When Ba2MnMoO6 (Fm-3m) is measured, a = 8.168 Å (295 K, neutron powder diffraction). We ran PBEsol on cubic Ba2MnMoO6 (space group Fm-3m, no. 225) and found that its lattice parameter a is 8.022 Å, its density is 6.709 g/cc, its average distance from each atom to its closest neighbor is 2.143 Å, its shortest center-to-vertex distance in the Mn coordination polyhedron is 2.054 Å and its d_max from Mn to its first coordination shell is 2.054 Å. We ran rVV10 on orthorhombic WRe3O12 (space group Pmm2, no. 25) and found that its lattice parameter a is 3.775 Å, its lattice parameter b is 3.799 Å, its unit cell dimension c is 14.05 Å, its density is 7.700 g/cc, its average distance from each atom to its closest neighbor is 1.821 Å and its shortest center-to-vertex distance in the W coordination polyhedron is 1.713 Å.